We ran PBEsol on SnSiO4 [Pmn2_1] and found that its low-frequency dielectric constant is 12.9.
When anatase HfO2 [I4_1/amd] (biaxially strained by -3% in the (001) plane, cell otherwise fixed) is calculated with PBE, the mean distance to the closest neighbouring atom is 2.012 Å, the minimum distance from O to its nearest neighbors is 2.012 Å and the maximum first-shell bond length around oxygen is 2.123 Å.
We ran MACE-MPA-0 (machine-learned potential) on MgY4P4O [P-43m] and found that its incompressibility is 73 GPa.
As measured, NaVS2 (R3m) has a volume of 16.98 Å³/atom (diffraction). When O3-NaVS2 [R-3m] is calculated with MACE-MPA-0 (machine-learned potential), the V/N is 18.0 Å³/atom.
Measurements on NaNbS2 (P63/mmc) find a volume of 17.81 Å³/atom (diffraction). When NaNbS2 [P63/mmc] is calculated with PW91, the V/N is 18.3 Å³/atom.
We ran PBE on CrFeZnIn [P4mm] and found that its net spin moment is 1.33 μB/atom.
As measured, unstrained BaTiO3 (Pm-3m) has a band gap of 3.41 eV (thermal gap from high-temperature equilibrium conductivity (above 600 C), conductivity minimum vs PO2). We ran PBE on cubic BaTiO3 [Pm-3m] (constrained to the PbTiO3 lattice) and found that its calculated minimum direct band gap is 1.944 eV.
We ran PBEsol on NbReSe2Te2 [P-6m2] (at 3 GPa) and found that its DOS near E_F (about ±0.2 eV) is 0.940 states/eV per atom.
We ran PBE on TiVO4 [P2_1/m] ((100)-plane biaxial strain: -1.5%) (remark: doubtful: the gap is so narrow that the bands may be inverted) and found that its harmonic mean of the directional hole effective masses is 6.748 m0.
When Nb4WC5 [R-3m] is calculated with PBE, the mass density is 9.215 g/cc, the mean distance to the closest neighbouring atom is 2.219 Å, the lattice constant a is 3.152 Å, the unit-cell parameter c is 38.69 Å and the Nb-site bond length averaged over the 6 nearest neighbours is 2.239 Å.
We ran PBEsol on wurtzite CdO ((11-20)-plane biaxial strain: -1%) and found that its E_strain is 0.751 meV atom⁻¹ and its average in-plane stress (tensile positive) is -0.648 GPa.
When GaAlN2 [R-3m] is calculated with PBE, the calculated minimum direct band gap is 2.826 eV.